Simulation summary

PdIrO4 [No. 10], without spin polarization by r2SCAN => density ρ 9.47 g/cc, cohesive energy Ec 4.47 eV atom⁻¹, density of states at the Fermi level 0.588 per eV per atom
SrCd3O4 [No. 65] by HSE06 => HSE06 Fermi surface complexity factor for electrons 1, HSE06 conduction-band effective mass in the light-mass direction 0.21 m_0, largest principal electron effective mass (HSE06) 0.21 m_0, assured n-type complexity factor calculated with the HSE06 hybrid functional 1, assured HSE06 electron DOS effective mass 0.20 m_0, minimum vertical separation between the two lowest conduction bands near the CBM (HSE06, up to 5 eV) 4.62 eV
KCu2S3 [Cmcm] by HSEsol => density ρ 3.56 g/cc, energy relative to the most stable decomposition products 51 meV per atom
Zr2Ta4Al7 [No. 166] by r2SCAN => incompressibility 148 GPa
KPd2 [No. 227] by r2SCAN => formation energy per atom 0.0 eV atom⁻¹
Cd16RuSi15N32 [No. 1] by r2SCAN => density ρ 5.99 g/cc, energy relative to the most stable decomposition products 67 meV per atom, cohesive energy Ec 4.49 eV atom⁻¹
RbLiS [No. 129] by HSE06 => computed minimum direct band gap 3.91 eV
SrCa5O6 [C2/m] by HSE06 => V/N 14 Å3/atom
Mg16Sn16As15P16N [No. 5] by HSEsol => computed band gap with SOC 1.49 eV, density ρ 4.05 g/cc, energy relative to the most stable decomposition products 42 meV per atom
CaCr4C4 [No. 87], (120) surface by r2SCAN => surface energy γ 1.8 J/m²
TbMn4Si2 [No. 136] by r2SCAN => average vacancy-set energy 2.05 eV
orthorhombic SrSnO3 [Pnma] by HISS => computed Eg (HISS) 4.54 eV, offset of the lowest direct gap above the band gap calculated with HISS 0.04 eV; vs experimental value: band gap = 4.1 eV